DFT results

Within evGW0@r²SCAN, cubic perovskite MgCsCl₃ is found to have a calculated min. direct gap of 7.767 eV. As measured, MgCsCl3 (P63/mmc) has a band gap of 8.5 eV.
monoclinic Al₂Ga₂P₃Sb (C2) was studied in LDA, where its calculated min. direct gap equals 1.022 eV.
Within PBE0, zinc-blende SiGe (F-43m) (+2.25% uniaxial strain along [110]) is found to have a calculated min. direct gap of 3.038 eV.
Within HSE06, In3P2Sb (I-4m2) (at 2 GPa) is found to have a calculated min. direct gap of 0.788 eV.
trigonal Sc₂ZnGeO₆ (P-3m1) was studied in r²SCAN0, where its calculated min. direct gap equals 1.037 eV.
Within r2SCAN, tetragonal InZn₂AgSe₄ (I-42m) (-4.5% biaxial strain in the (001) plane, other dimensions held) is found to have a calculated min. direct gap of 1.131 eV.
Within HSE06+D3(BJ), monoclinic SeO₃ (P2₁/c) is found to have a calculated min. direct gap of 4.967 eV.
tetragonal Al₂GaInSb₄ (P-4m2) was studied in PBEsol+D3, where its calculated min. direct gap equals 0.588 eV.
Within PBE0, SnGe3Si6 (I-4m2) (-2% uniaxial strain along [110]) is found to have a calculated min. direct gap of 1.458 eV, an energy relative to the unstrained structure of 3.148 meV atom⁻¹ and an axial stress under uniaxial loading (tensile positive) of -2.246 GPa.
trigonal Ga₃BN₃P (P3m1) was studied in B3PW91, where its calculated min. direct gap equals 1.825 eV.
wolframite-type TaScO₄ (P2/c) (-2% uniaxial strain along [100]) was studied in optB88-vdW, where its calculated min. direct gap equals 4.140 eV.
Within HSE06, monoclinic Au₃Na₂CsBr₆ (C2/m) is found to have a calculated min. direct gap of 4.253 eV.
Within PBEsol, monoclinic Sr₆SSe₃Te₂ (C2/m) (on the lattice of Ba6SSe3Te2) is found to have a calculated min. direct gap of 2.062 eV.
Within HSE06, rhombohedral SnNa₂TeO₆ (R3) (+2% uniaxial strain along [0001], other dimensions held) is found to have a calculated min. direct gap of 4.494 eV.
HfZrTiS6 (P312) (on the lattice of HfZrTiSe6) was studied in HSE06+D3(BJ), where its calculated min. direct gap equals 1.980 eV.
hexagonal Ca₃SeC₃ (P-6m2) (-2.25% uniaxial strain along [0001]) was studied in rev-vdW-DF2, where its calculated min. direct gap equals 1.985 eV.
Within HSE06, rhombohedral VNa₃S₃Se (R3m) is found to have a calculated min. direct gap of 3.079 eV.
monoclinic LuSbI₆ (C2) was studied in TPSS, where its calculated min. direct gap equals 2.659 eV.
Within HSE06, rhombohedral PtZnLa₂O₆ (R-3) is found to have a calculated min. direct gap of 3.526 eV.
Within HSE06, rhombohedral B₂NP (R3m) (+3% biaxial strain in the (10-10) plane) is found to have a calculated min. direct gap of 1.783 eV, an energy relative to the unstrained structure of 27.31 meV atom⁻¹ and a mean in-plane stress (negative in compression) of 16.12 GPa.
tetragonal Cd₂SeTe (I-42d) (at 2 GPa) was studied in RS-DDH, where its calculated min. direct gap equals 1.537 eV.
zinc-blende CdTe (F-43m) (-0.5% uniaxial strain along [111]) was studied in DD-RSH-CAM, where its calculated min. direct gap equals 1.548 eV. As measured, unstrained CdTe (F-43m) has a band gap of 1.5 eV (bulk).
monoclinic SnBa₄SiSe₈ (Pm) (on the lattice of Ba4SnSiS8) was studied in HSE06, where its calculated min. direct gap equals 2.329 eV.
monoclinic MgB₂SeS₃ (Cm) (+1.5% biaxial strain in the (100) plane) was studied in HSE06, where its calculated min. direct gap equals 3.158 eV, its energy relative to the unstrained structure equals 2.966 meV atom⁻¹ and its mean in-plane stress (negative in compression) equals 1.710 GPa.